Calculated properties

InBi (P4/nmm) by PBE+D3(BJ) -> density of states within about 0.2 eV of the Fermi level 0.294 states/eV per atom
monoclinic Sc4Ga3AlN8 (Pm) by PET-OMAD-S (machine-learned potential) -> shear modulus (Hill average) 43.73 GPa, Young's modulus (Hill average) 117.8 GPa, Poisson's ratio (Hill average) 0.347, longitudinal speed of sound in a polycrystal 6.508 km/s, transverse speed of sound in a polycrystal 3.148 km/s, elastic Debye temperature 454.9 K
monoclinic SiO2 (C2/c), under biaxial strain of -0.8% in the (010) plane by GGA-PBE -> longest distance from O to its first shell of neighbours 1.638 Å, strain normal to the (010) plane -0.338 %
tetragonal Cu2PbGeSe4 (I-4) by PET-MAD-S 1.6 (machine-learned potential) -> energy of formation -0.26 eV per atom
trigonal TaNb2TiCo8 (P3m1) by DFT-LDA -> density of states within about 0.4 eV of the Fermi level 1.524 states/eV per atom, spin polarisation near the Fermi level -3.55 %, largest spin moment on one atom 0.335 μB
cubic Al4SbAs3 (P-43m), uniaxial strain ε = -1.5% along [001] by CHGNet 0.3.0+D3(BJ) (machine-learned potential) -> energy relative to the unstrained cell 0.164 meV/atom, uniaxial stress, positive in tension -0.092 GPa
trigonal InGa2N3 (P3m1), +4.5% shear, axes [11-20] and [0001] by GFN1-xTB (tight binding) -> energy relative to the unstrained cell 2.972 meV/atom, shear stress 1.487 GPa
monoclinic Li2VInO4 (P2/m) by GGA-PBE -> computed band gap 0.00 eV
tetragonal MnFeCo (I4mm), uniaxially strained by -3% along [110], zero transverse strain by BLYP (remark: doubtful) -> net moment 0.43 μB per atom
Sn2Bi2Te5 (R3m), on the lattice of Ge2Bi2Te5 by rev-vdW-DF2 -> mean distance to the nearest neighbour 3.031 Å, mean distance from the Sn site to its 3 nearest neighbours 2.969 Å
rock-salt HfN (Fm-3m) by DFT-LDA -> elastic constant C44 127.0 GPa, Poisson's ratio (Hill average) 0.258, longitudinal speed of sound in a polycrystal 6.134 km/s, transverse speed of sound in a polycrystal 3.505 km/s, elastic Debye temperature 519.7 K [experimental value: C44 150 GPa (295 K, neutron scattering), Poisson's ratio 0.25 (cubic), Debye temperature 291 K (NaCl type, 298 K, diffraction, X-ray Debye-Waller factors)]
TiTaCo2 (P4/mmm) by GGA-PBE -> energy of formation -0.28 eV per atom
Cu2Ta2P3Cl3 (Amm2) by MACE-MPA-0 (machine-learned potential) -> lowest optical phonon at the zone centre (negative if imaginary) 21.47 cm⁻¹
monoclinic Ta3NbC4 (C2/m), uniaxially strained by +1.6% along [010], zero transverse strain by r2SCAN meta-GGA -> density of states within about 0.2 eV of the Fermi level 0.332 states/eV per atom, energy relative to the unstrained cell 5.283 meV/atom, uniaxial stress, positive in tension 9.478 GPa
antifluorite Mg2Sn by r2SCAN+D3(BJ) -> volume 25.1 Å³ per atom [experimental value: volume 25.80 Å³/atom (diffraction)]
rhombohedral Sr2CuB2O6 (R-3m), at 12 gigapascals by GGA-PBE -> lattice constant a 5.117 Å, lattice constant c 15.36 Å, density 5.099 g/cm³, mean distance to the nearest neighbour 1.657 Å, mean distance from the Sr site to its 16 nearest neighbours 2.833 Å
orthorhombic SnSi2O6 (C222), under biaxial strain of -1.6% in the (001) plane by rigid-ion Morse (force field) -> volume 16.6 Å³ per atom
tetragonal CsSnI2Br (P4/mmm), under biaxial strain of +1.6% in the (001) plane by DFT-LDA -> lattice constant a 6.169 Å, lattice constant c 5.618 Å, density 4.546 g/cm³, mean distance to the nearest neighbour 3.192 Å, shortest distance from Br to its first shell of neighbours 2.809 Å, longest distance from Br to its first shell of neighbours 2.809 Å
trigonal BiScO3 (P3m1), in the unit cell of LuScO3 by PET-OMat-S (machine-learned potential) -> shear modulus (Hill average) 41.20 GPa, Young's modulus (Hill average) 116.6 GPa, elastic constant C11 282.4 GPa, elastic constant C12 241.9 GPa, elastic constant C13 197.9 GPa, elastic constant C33 246.1 GPa
trigonal FeCoNi (P3m1) by GGA-PBEsol -> net moment 1.55 μB per atom [experimental value: Fe0.333Co0.333Ni0.333 (alloy, Fm-3m): saturation moment per atom 1.702 μB (5 K, SQUID magnetometry)]
rhombohedral PbHgS2 (R3m), at 6 gigapascals by DFT-LDA (remark: doubtful: the gap is so narrow that the bands may be crossed or inverted) -> computed band gap 0.02 eV
monoclinic TaPO (P21/c) by GGA-PBEsol (remark: doubtful: it relaxed to a cell whose proportions differ from the given one's by over 8%) -> energy of formation -1.45 eV per atom
cubic Sc3TiN4 (Pm-3m) by DFT-LDA -> density of states within about 0.2 eV of the Fermi level 0.168 states/eV per atom
trigonal InGaAl4N6 (P3m1), under biaxial strain of +1.6% in the (11-20) plane by HSE06@PBE -> computed smallest direct gap 2.376 eV